{"compound": "KRb₂Br₃", "space_group": "P-3m1, trigonal", "method": "r2SCAN+D3(BJ)", "theoretical min. direct gap [eV]": 4.867}
{"compound": "Cu₃K₃P₂", "space_group": "R-3m, rhombohedral", "method": "B3LYP", "theoretical min. direct gap [eV]": 2.672}
{"compound": "stannous sulfide (SnS)", "space_group": "Pnma, orthorhombic", "system": "+1.2% uniaxial strain along [001]", "method": "HSE06", "theoretical min. direct gap [eV]": 1.180, "observed": "unstrained SnS (orthorhombic layered Pmcn, Pnma): smallest direct gap 1.29 eV (300 K, polarised photoluminescence)"}
{"compound": "yttrium sesquisulfide (Y₂S₃)", "space_group": "C2/c, monoclinic", "method": "r²SCAN", "theoretical min. direct gap [eV]": 2.215, "observed": "Y2S3 (monoclinic, P21/m): band gap 2.58 eV"}